First-principles data

HSE06 gives Na4Br3Cl [Pm-3m] (at 2 GPa) a calculated band-gap energy of 5.78 eV.
LDA predicts that GaAl2P3 [I-4m2] (-2% biaxial strain in the (100) plane) has a hole effective mass (harmonic mean over directions) of 0.312 mₑ, a strain energy per atom of 9.389 meV atom⁻¹ and a ⟨σ$_∥$⟩ (tension positive) of -3.756 GPa.
PET-MAD-S 1.6 (machine-learned potential) gives ordered Sc$_{0.6}$Ga$_{0.4}$N [I4/mmm] (+3% biaxial strain in (100), no Poisson relaxation) a strain energy per atom of 29.21 meV atom⁻¹ and a ⟨σ$_∥$⟩ (tension positive) of 13.74 GPa.
PBE predicts that Ni [Fm-3m] has a volume per atom of 10.9 Å3/atom. When Ni (Fm-3m) is measured, the volume is 10.94 Å³/atom (diffraction).